Calculated properties

Within GGA-PBEsol, Ni (space group Fm-3m) is found to have a density of states within about 0.2 eV of the Fermi level of 1.624 states/eV per atom, a mean Fermi velocity of 2.903 10⁵ m/s, a spin polarisation near the Fermi level of -78.78 %, a shear modulus (Hill average) of 109.3 GPa, a Young's modulus (Hill average) of 283.4 GPa and an elastic constant C11 of 321.6 GPa. Experimentally, it has a shear modulus of 76 GPa (typical value), a Young's modulus of 200 GPa (fcc, 298 K) and a C11 of 250.8 GPa (fcc, single crystal, 300 K).
MgSc2SiO6 (space group P-6m2) (at the lattice parameters of MgIn2SiO6) was studied in HSE, where its calculated smallest direct gap equals 3.112 eV.
A two-dimensional (2D) nanosheet of SnGeSb4Te8 (uniaxially strained in-plane by +1.6%, normal to a shortest lattice vector) was studied in PBE+D3(BJ) (remark: doubtful), where its electron affinity equals 4.76 eV.
Within GGA-PBE, Tm2Fe3Al9 (space group Cmcm) is found to have a volume of 15.8 Å³/atom.
cubic perovskite SrNbO3 (space group Pm-3m) (+2.4% uniaxial strain along [111]) was studied in PET-OMAD-S (machine-learned potential), where its energy relative to the unstrained cell equals 3.275 meV/atom and its uniaxial stress, positive in tension equals 3.376 GPa.
LaScSi2O7 (space group C2) ((010) in-plane biaxial strain of +2.4%, no out-of-plane cell relaxation) was studied in r²SCAN, where its hole mass (harmonic mean over directions) equals 2.525 m_e, its energy relative to the unstrained cell equals 15.06 meV/atom and its mean in-plane stress, positive in tension equals 7.901 GPa.
NiFe7N2 (space group P4/mmm) was studied in GGA-PBE, where its calculated band gap equals 0.00 eV.
Lu2Sc2Si3 (space group P-6m2) (under an applied pressure of 6 GPa) was studied in GGA-PBEsol, where its volume equals 22.7 Å³/atom.
A two-dimensional (2D) nanosheet of MoTe2 (biaxially strained in plane by +2%) was studied in DFT-LDA, where its energy relative to the unstrained cell equals 8.977 meV/atom and its mean in-plane stress, positive in tension equals 2.168 N/m.
ZnSnO3 (space group R3m) was studied in MACE-MPA-0+D3(BJ) (machine-learned potential), where its elastic constant C44 equals 46.55 GPa and its Poisson's ratio (Hill average) equals 0.394.
Within r²SCAN, Ta2W2CN3 (space group Imm2) is found to have a calculated band gap of 0.00 eV.
BiVO4 (space group P-4m2) was studied in SevenNet-0 (machine-learned potential) (remark: doubtful: it relaxed to a cell whose proportions differ from the given one's by over 8%), where its volume equals 12.4 Å³/atom. In the lab, BiVO4 (Pbcn) shows a volume of 13.46 Å³/atom (diffraction).
2H-ScCuO2 (space group P63/mmc) (under an applied pressure of 3 GPa) was studied in LDA (VWN), where its calculated smallest direct gap equals 2.348 eV. In experiments on ScCuO2 (3-layer polytype, R-3m) at ambient pressure, the optical gap is 3.88 eV (powder, UV-vis absorption spectra).
otavite (CdCO3) (space group R-3c) was studied in GGA-PBEsol, where its calculated band gap equals 2.76 eV.
Cu2NF (space group P-4m2) was studied in vdW-DF-cx, where its formation energy equals -0.27 eV/atom.
pyrite-type RuS2 (space group Pa-3) was studied in HSE06@PBE, where its calculated smallest direct gap equals 2.134 eV. In experiments on it, the smallest direct gap is 1.85 eV.
Li3Sb (space group Fm-3m) (on the lattice of Li3Bi) was studied in GW (G0W0 from LDA), where its calculated smallest direct gap equals 2.648 eV. Experimentally, Li3Sb (Fm-3m) has a smallest direct gap of 3.1 eV (film, optical).
HfTiN (space group Cmmm) (ε_[010] = -1%, uniaxial) was studied in GGA-PBEsol, where its lattice constant a equals 6.964 Å, its lattice constant b equals 7.416 Å, its lattice constant c equals 3.130 Å, its density equals 9.877 g/cm³, its mean distance to the nearest neighbour equals 2.116 Å and its shortest distance from N to its first shell of neighbours equals 2.090 Å.
alpha-Si3N4 (space group P31c) (ε_[1-100] = -3%, uniaxial) was studied in SevenNet-0 (machine-learned potential), where its volume equals 10.5 Å³/atom. Experimentally, unstrained Si3N4 (P31c) has a volume of 10.49 Å³/atom (diffraction).
ScNbO4 (space group I-4m2) was studied in GGA-PBEsol, where its formation energy equals -3.17 eV/atom.
Within LAK, Mn4AuZn3 (space group P4/mmm) (ε_[100] = +1%, uniaxial) is found to have a net magnetic moment of 1.93 μB/atom.
Sc2PbSe4 (space group Pnma) (at the lattice parameters of Sc2PbS4) was studied in GGA-PBE, where its mean distance to the nearest neighbour equals 2.667 Å and its mean distance from the Se site to its 3 nearest neighbours equals 2.628 Å.
PbTaO3 (space group Pm-3m) was studied in GGA-PBEsol, where its volume equals 13.2 Å³/atom.
Within PBE+D3(BJ), WMoO4 (space group Cm) (under an applied pressure of 1.5 GPa) is found to have a calculated band gap of 0.79 eV.